Calculated properties

Na2Li2TiS4 (I-42m); r²SCAN+rVV10; formation energy per atom: -1.47 eV per atom
RbICl$_{2}$ (#62); r²SCAN+rVV10; electron band mass: 2.63 m₀
Hg(NH$_{2}$)F (#51); HSE06+D3; cell volume per atom: 11.0 A^3/atom
Pb$_{2}$Si$_{2}$PoO$_{8}$ (#12); r²SCAN+rVV10; magnetic moment: 0.00 μB/atom
Zn(CN)2 (P-43m); r²SCAN, of the electrons alone, at long wavelengths; refractive index n: 1.486; birefringence magnitude: 0.000; vs measured: refractive index 1.47 (C3, cubic, at 589 nm)
Li$_{2}$CaAu$_{4}$ (#139); DFT-PBE; calculated electronic band gap: 0.00 eV
LaPd2Pt (P4/mmm); r²SCAN+rVV10; formation energy per atom: -0.86 eV per atom
BaC (#12); PBEsol with the coupling to phonons; linear specific heat coefficient: 3.64 mJ/(mol K²)
Cs₂CeCl₆ (P3̄m1, No. 164); DD-r²SCANH with spin-orbit coupling; calculated electronic band gap: 4.69 eV
CsPtPb (#11); DFT-PBEsol; formation energy per atom: -0.25 eV per atom
Na$_{3}$LuF$_{6}$ (#206); r²SCAN, of the electrons alone, at long wavelengths; refractive index n: 1.372; birefringence magnitude: 0.000
LuBeF$_{5}$ (#15); DFT-r2SCAN; clamped-ion dielectric permittivity ε(∞): 1.95; lowest optical phonon frequency at Γ: 52 cm^-1; maximum zone-center phonon frequency with LO-TO splitting: 938 cm^-1
LuTiNbO$_{6}$ (#143); DFT-r2SCAN; cell volume per atom: 12.1 A^3/atom
BaSiC (#129); r²SCAN+rVV10; cell volume per atom: 26.7 A^3/atom
CaC (Cmcm); DFT-r2SCAN; volumetric mass density: 2.66 g/cm³; E$_{coh}$: 4.69 eV per atom; total DOS at the Fermi energy: 0.276 per eV per atom
Ba$_{2}$Bi (#139); r²SCAN+rVV10; formation energy per atom: -0.83 eV per atom
NaLuGeS$_{4}$ (#4); DFT-r2SCAN; volumetric mass density: 3.99 g/cm³; decomposition energy (negative if stable): 52 meV/atom; E$_{coh}$: 4.32 eV per atom
Ta$_{2}$Mo (#164); DFT-r2SCAN; magnetic moment: 0.00 μB/atom
NaMgHgBi (#216); PBEsol, quasi-harmonic to first order; average linear thermal expansion coefficient at 300 K (PBEsol): 27.7 10⁻⁶/K; thermodynamic Gruneisen parameter γ$_{th}$ from PBEsol at T = 300 K: 1.85; isochoric thermal pressure coefficient at 300 K calculated with the PBEsol functional: 3.05 MPa/K
TiMnGe (#62); DFT-r2SCAN; maximum magnetic moment on an individual atom: 3.25 μ_B; μ$_{0M}$: 0.00 T; abs((N_↑ − N_↓)/(N_↑ + N_↓)) at E$_{F}$: 0.0 %; min(E$_{non}$-FM) − E$_{FM}$: -48 meV per magnetic atom
ThMo2O8 (I4/m); DFT-r2SCAN; calculated electronic band gap: 3.86 eV
CsRbO$_{2}$ (#15); DFT-r2SCAN; cell volume per atom: 24.5 A^3/atom
PdBe$_{12}$ (#139), compare: mixture; DFT-PBEsol; V$_{0}$ (PBEsol): 8.37 A^3/atom; PBEsol formation enthalpy ΔH$_{f}$ at 0 K: -0.065 eV per atom
BPO$_{4}$ (#205); DFT-r2SCAN; magnetic moment: 0.00 μB/atom
CaAs$_{2}$O$_{6}$ (#162); r²SCAN+rVV10; volumetric mass density: 4.64 g/cm³; decomposition energy (negative if stable): -84 meV/atom; E$_{coh}$: 4.82 eV per atom
Sr7Tl6Br2 (Cmmm); r²SCAN+rVV10; ħω_p,max − ħω_p,min: 4.72 eV
MgNiGe (P4/nmm); DFT-r2SCAN; cell volume per atom: 15.6 A^3/atom; vs measured: MgNiGe (Pnma): volume 15.25 Å³/atom (293 K, diffraction)
ZrTiAl$_{4}$ (#166); DFT-r2SCAN; cell volume per atom: 16.8 A^3/atom
Nb$_{3}$Ga$_{2}$ (#127); PBEsol, at 300 K with vibrations; finite-temperature volume V at 300 K (DFT-PBEsol, vibrations included): 16.52 A^3/atom; vs measured: volume 16.77 Å³/atom (diffraction)
NaZr$_{2}$Se$_{3}$Br$_{3}$ (#157); r²SCAN+rVV10; volumetric mass density: 4.47 g/cm³; decomposition energy (negative if stable): 83 meV/atom; E$_{coh}$: 4.40 eV per atom
LaZnSbO (#129); r²SCAN+rVV10 with independent particles and HSE06's gap, where absorption reaches 1 per μm (remark: 1.47 eV above the gap); photon energy at which the absorption coefficient reaches 1 μm⁻¹: 2.04 eV
CdAtIO$_{6}$ (#19); r²SCAN+D4; magnetic moment: 0.00 μB/atom